First-principles data

NaY(PO₄)F [C2/m] / r²SCAN (remark: without LO-TO splitting) / highest-frequency Γ mode without LO–TO splitting 1085 1/cm
SrIrCl6 [C2/c] / r2SCAN+rVV10 (remark: without LO-TO splitting) / highest-frequency Γ mode without LO–TO splitting 356 1/cm
α-AgF₂ / r²SCAN (remark: without LO-TO splitting) / highest-frequency Γ mode without LO–TO splitting 457 1/cm
yttrium silver molybdenum oxide (YAgMo₂O₈) [P-1] / r²SCAN (remark: has imaginary modes; without LO-TO splitting) / highest-frequency Γ mode without LO–TO splitting 893 1/cm
C₃HO₆Tb [Pnma] / r2SCAN+rVV10 (remark: has imaginary modes; without LO-TO splitting) / highest-frequency Γ mode without LO–TO splitting 3145 1/cm
Cs3Co2F9 [C2/c] / r2SCAN+U (remark: without LO-TO splitting) / highest-frequency Γ mode without LO–TO splitting 563 1/cm
Mg₂SnGeP₄ [I-4] / r²SCAN (remark: without LO-TO splitting) / highest-frequency Γ mode without LO–TO splitting 381 1/cm
α-Si₃N₄ [P31c] / r²SCAN (remark: without LO-TO splitting) / highest-frequency Γ mode without LO–TO splitting 1037 1/cm; vs experiment: highest zone-centre phonon = 1034 cm⁻¹ (powder, Raman spectroscopy at room temperature)
ruthenium niobium oxide (RuNbO₄) [I4₁md] / r²SCAN (remark: without LO-TO splitting) / highest-frequency Γ mode without LO–TO splitting 798 1/cm
cesium tungsten oxide (Cs₂WO₄) [Pnma] / r²SCAN (remark: without LO-TO splitting) / highest-frequency Γ mode without LO–TO splitting 938 1/cm
Ni₃P₂Se₈ [P-3m1] / r2SCAN+rVV10 (remark: without LO-TO splitting) / highest-frequency Γ mode without LO–TO splitting 519 1/cm
yttrium titanium oxide (Y₄Ti₃O₁₂) [P-1] / r²SCAN (remark: without LO-TO splitting) / highest-frequency Γ mode without LO–TO splitting 822 1/cm
C₄H₉CuNO₃ [P2₁/c] / r2SCAN+rVV10 (remark: without LO-TO splitting) / highest-frequency Γ mode without LO–TO splitting 3410 1/cm
nickel iron vanadium oxide (NiFeV₄O₁₂) [C2] / r2SCAN+U (remark: without LO-TO splitting) / highest-frequency Γ mode without LO–TO splitting 963 1/cm
Ga₂TeS₄ [I4/m] / r2SCAN+rVV10 (remark: without LO-TO splitting) / highest-frequency Γ mode without LO–TO splitting 407 1/cm
K2Ni3S4 [Fddd] / r²SCAN (remark: without LO-TO splitting) / highest-frequency Γ mode without LO–TO splitting 378 1/cm
LiMgN [Pnma] / r²SCAN (remark: without LO-TO splitting) / highest-frequency Γ mode without LO–TO splitting 628 1/cm
Ba2SiTe2Se2 [P21/m] / r2SCAN+rVV10 (remark: without LO-TO splitting) / highest-frequency Γ mode without LO–TO splitting 411 1/cm
barium indium phosphide (BaIn₂P₂) [P2₁/m] / r2SCAN+rVV10 (remark: without LO-TO splitting) / highest-frequency Γ mode without LO–TO splitting 291 1/cm
LiHSeO₃ [P2₁2₁2₁] / r²SCAN (remark: without LO-TO splitting) / highest-frequency Γ mode without LO–TO splitting 2936 1/cm
Ba2NdBiO6 [C2/m] / r²SCAN (remark: without LO-TO splitting) / highest-frequency Γ mode without LO–TO splitting 669 1/cm
barium phosphide (BaP₃) [C2/m] / r2SCAN+rVV10 (remark: without LO-TO splitting) / highest-frequency Γ mode without LO–TO splitting 450 1/cm
Ge₄TeSe₃ [R3m] / r2SCAN+rVV10 (remark: without LO-TO splitting) / highest-frequency Γ mode without LO–TO splitting 182 1/cm
cobalt aluminum silicide (Co₂AlSi₂) [P-3m1] / r²SCAN (remark: without LO-TO splitting) / highest-frequency Γ mode without LO–TO splitting 441 1/cm
rubidium palladium hydride (Rb₂PdH₄) [P4₂/mnm] / r²SCAN (remark: without LO-TO splitting) / highest-frequency Γ mode without LO–TO splitting 1874 1/cm
In₇GeIrO₈ [F-43m] / r²SCAN (remark: without LO-TO splitting) / highest-frequency Γ mode without LO–TO splitting 708 1/cm
calcium copper zinc phosphide (Ca₂CuZn₂P₃) [P6₃/mmc] / r²SCAN (remark: without LO-TO splitting) / highest-frequency Γ mode without LO–TO splitting 323 1/cm
AgTa2F12 [P-1] / r2SCAN+rVV10 (remark: without LO-TO splitting) / highest-frequency Γ mode without LO–TO splitting 730 1/cm
KLiSe [P4/nmm] / r²SCAN (remark: without LO-TO splitting) / highest-frequency Γ mode without LO–TO splitting 372 1/cm
Ba2GdMoO6 [C2/m] / r2SCAN+U (remark: without LO-TO splitting) / highest-frequency Γ mode without LO–TO splitting 788 1/cm
BaPO₃F [P2₁/c] / r²SCAN (remark: without LO-TO splitting) / highest-frequency Γ mode without LO–TO splitting 1202 1/cm
strontium lanthanum iridium oxide (Sr₂LaIrO₆) [R-3] / r²SCAN (remark: without LO-TO splitting) / highest-frequency Γ mode without LO–TO splitting 729 1/cm